Q: What does r2SCAN+SOC give for magnesium telluride (No. 136) (+0.5% uniaxial strain along [100])?
A: The total energy per atom referenced to zero strain is -0.034 meV atom⁻¹ and the σ (uniaxial, tension positive) is 0.002 GPa.

Q: What does DFT-HSE06 give for InAlTe2 (No. 8) (+3% uniaxial strain along [100], other dimensions held)?
A: The computed direct gap Eg,dir is 1.136 eV, the total energy per atom referenced to zero strain is 4.267 meV atom⁻¹ and the σ (uniaxial, tension positive) is 1.359 GPa.

Task: estimate the MN15-L result for NbPt2 (Fd-3m) (on the lattice of NbNi2).
Answer: electronic DOS in a window of about ±0.2 eV centered on the Fermi energy 0.806 states/eV per atom

Q: What does DFT (LDA) give for C6H8S4 (No. 1) (at 4 GPa)?
A: The conduction-band effective mass is 2.46 mₑ.

Q: What does DFT-r2SCAN give for Pb4SSe3 (Cmmm)?
A: The V/N is 28.7 A^3/atom.

Q: What does r2SCAN+D3(BJ) give for BiSbSe4 (No. 2)?
A: The heat of formation is -0.28 eV atom⁻¹.

Q: What does DFT-PBEsol give for Co9B2Ge4 (I-42m) (+3% uniaxial strain along [001])?
A: The electronic DOS in a window of about ±0.4 eV centered on the Fermi energy is 0.860 states/eV per atom, the spin polarisation in the vicinity of the Fermi level is -22.72 %, the maximum atom-resolved spin moment is 0.587 μB, the total energy per atom referenced to zero strain is 5.820 meV atom⁻¹ and the σ (uniaxial, tension positive) is 6.406 GPa.

Q: What does SevenNet-0 (machine-learned potential) give for Pd3AuIn5Sn3 (No. 8)?
A: The V/N is 23.4 A^3/atom.

Task: estimate the optB88-vdW result for NiPbBr6 (No. 148).
Answer: B0 31 GPa

Q: What does SevenNet-l3i5 (machine-learned potential) give for La2TaNbO8 (No. 5) (remark: without LO-TO splitting)?
A: The maximum zone-center phonon frequency (no LO-TO splitting) is 773 cm-1.

Task: estimate the DFT-r2SCAN result for Sr2RuMnO6 (No. 87) (remark: not the ground state; doubtful: the run may have ended in a false, metastable or unconverged electronic or spin state).
Answer: cell parameter a 5.441 Å, c lattice constant 7.840 Å, crystal density 6.114 g/cm³ and avg. NN distance rNN 2.049 Å

Q: What does MACE-MPA-0 (machine-learned potential) give for Ca2Ni6Cu3Ag (No. 44) (-1.5% uniaxial strain along [001])?
A: The total energy per atom referenced to zero strain is 1.369 meV atom⁻¹ and the σ (uniaxial, tension positive) is -1.994 GPa.

Task: estimate the evGW0@r2SCAN result for Sc2SnTeSe4 (P1).
Answer: computed band gap Eg 2.03 eV

Task: estimate the DFT-PBEsol result for MoPt2-type VPt2.
Answer: vt (polycrystal) 2.787 km s⁻¹ and Debye temperature (elastic) 382.6 K

Q: What does DFT-PBEsol give for AlNbF8 (No. 38)?
A: The crystal density is 3.174 g/cm³, the avg. NN distance rNN is 1.765 Å, the cell parameter a is 5.733 Å, the unit-cell edge length b is 7.362 Å, the c lattice constant is 6.740 Å and the average of the 6 shortest interatomic distances from the Al site is 2.245 Å.

Task: estimate the AM05 result for Ce2Co2SiGeH2 (No. 99).
Answer: electronic DOS in a window of about ±0.2 eV centered on the Fermi energy 1.401 states/eV per atom

Q: What does DFT-HSE06 give for K2TaNbO6 (No. 8)?
A: The computed direct gap Eg,dir is 3.766 eV.

Task: estimate the MACE-MPA-0 (machine-learned potential) result for HgBe6Te7 (No. 119).
Answer: B0 60 GPa

Task: estimate the DFT-HSE06 result for NpSi2 (C2/c) (remark: doubtful: the result may have an error that comes from the set-up or the analysis).
Answer: maximum atom-resolved spin moment 3.537 μB

Q: What does rev-vdW-DF2 give for MoVTe4 (No. 164) (-2% biaxial strain in the (0001) plane)?
A: The electronic DOS in a window of about ±0.4 eV centered on the Fermi energy is 0.498 states/eV per atom, the spin polarisation in the vicinity of the Fermi level is -4.20 %, the maximum atom-resolved spin moment is 0.772 μB, the total energy per atom referenced to zero strain is 8.664 meV atom⁻¹ and the mean in-plane stress (negative in compression) is -2.706 GPa.

Q: What does DFT-PBEsol give for In2CS (No. 115)?
A: The B0 is 86 GPa.

In experiments on SiO2 (P3221), the volume is 12.55 Å³/atom (diffraction).
Q: What does DFT-PBEsol give for silica (No. 230)?
A: The V/N is 17.4 A^3/atom.

Q: What does DFT-r2SCAN give for 3R-LaCuO2 (-1.6% biaxial strain in the (10-10) plane) (remark: doubtful)?
A: The hole effective mass (harmonic mean over directions) is 1.965 mₑ.

Task: estimate the SevenNet-0 (machine-learned potential) result for LaPtAl2 (No. 63).
Answer: minimum optical phonon frequency ω_min at the Γ point (imaginary modes negative) 50.48 cm-1